DFT results

[PET-MAD-S 1.6 (machine-learned potential)] Zn₃PAs in Cmme: shear modulus (Hill average) = 34.57 GPa, Young's modulus (Hill average) = 89.58 GPa
[RPBE] cuprite (cuprous oxide): shear modulus (Hill average) = 9.11 GPa, Young's modulus (Hill average) = 26.55 GPa, elastic constant C11 = 115.9 GPa, elastic constant C12 = 98.52 GPa, elastic constant C44 = 9.40 GPa; vs expt.: shear modulus = 10.3 GPa (single crystal, ultrasonic), Young's modulus = 30.12 GPa, C11 = 121 GPa (cuprite, simple cubic, quoted earlier experiment), C12 = 108.6 GPa (cuprite, 293 K), C44 = 13.6 GPa (cuprite, 293 K)